DFT results

compound & space group & case & functional & remark & result & lab value \\
\hline
rhombohedral BN(11$\bar{2}$0) & - & - & r²SCAN+rVV10 & - & ionization potential (semilocal DFT) 8.02 eV; depth of the conduction band minimum below the vacuum level in semilocal DFT 3.36 eV & BN (cubic, F-43m): electron affinity = -0.3 eV \\
Lu$_{2}$Os(110) & I4/mcm & alternative termination & DFT-PBE & - & surface energy σ 1.32 J m⁻² & - \\
antiperovskite Li3OBr & Pm-3m & - & evGW0 from r²SCAN & - & lowest direct quasiparticle bandgap at the evGW₀ level 7.41 eV & - \\
YBiO4 & P2/c & (11-1) surface & band alignment in G0W0 (on r²SCAN's bands) & - & G0W0 ionization potential of the most stable surface 8.10 eV; E$_{vac}$ − E$_{CBM}$ (G_0W_0) 5.82 eV & - \\
MgTaN$_{2}$ & R$\bar{3}$m & - & DFT-r2SCAN & - & crystallographic density D$_{x}$ 9.34 g/cm3; energy relative to the most stable decomposition products 95 meV atom⁻¹; E$_{coh}$ per atom 6.08 eV per atom; density of states at the Fermi level 0.25 per eV per atom & - \\
Rh(HF2)3 & R-3 & (10-11) surface, another cut & r²SCAN+rVV10 & may be polar & surface energy σ 0.82 J m⁻² & - \\
BP & P3m1 & - & DFT-HSE06 & - & calculated E$_{g}$ (direct) 3.74 eV & BP (F-43m): smallest direct gap = 4.25 eV (film, photo- and electroreflectance) \\
CrVO$_{5}$ & C2 & - & DFT-r2SCAN & - & net magnetization 0.00 μB/atom & - \\